{"formula": "RhSn", "sg": "P2₁3", "case": "uniaxial strain ∥ [110]: -1%", "xc": "LDA", "volume [Å³ per atom]": 16.5, "observed": "unstrained RhSn (P213): volume = 16.90 Å³/atom (diffraction)"}
{"formula": "Au4NCl", "sg": "I-4m2", "xc": "PBEsol", "volume [Å³ per atom]": 17.8}
{"formula": "AuInSTe", "sg": "R3m", "xc": "PBE", "volume [Å³ per atom]": 29.6}
{"formula": "NbReS₄", "sg": "P6̄m2", "case": "pressurized to 1 GPa", "xc": "rev-vdW-DF2", "volume [Å³ per atom]": 18.0}
{"formula": "HgMg3S2Se2", "sg": "P3m1", "xc": "TPSS", "volume [Å³ per atom]": 25.8}
{"formula": "Sr₂BiTaO₆", "sg": "P4/mmm", "xc": "r2SCAN", "volume [Å³ per atom]": 15.2}
{"formula": "Sr2TiRuO6", "sg": "P4/mmm", "case": "at 3 GPa", "xc": "PET-OMat-S (machine-learned potential)", "volume [Å³ per atom]": 12.1}
{"formula": "TaNb5CN5", "sg": "P3m1", "xc": "r2SCAN", "volume [Å³ per atom]": 10.8}